Benchmark for YbAl2Ge2 (P-3m1)

Lattice constant a
- expt.: 4.179 Å (powder, X-ray diffraction)
- expt.: 4.179 Å (293 K, diffraction)
- calculated, r2SCAN: 4.178 Å

Lattice constant c
- expt.: 7.055 Å (293 K, diffraction)
- expt.: 7.069 Å (293 K, diffraction)
- calculated, r2SCAN: 6.878 Å

Volume
- expt.: 21.34 Å³/atom (293 K, diffraction)
- expt.: 21.38 Å³/atom (293 K, diffraction)
- calculated, r2SCAN+SOC: 20.7 Å³/atom
- calculated, r2SCAN: 20.8 Å³/atom
- calculated, PBEsol: 20.3 Å³/atom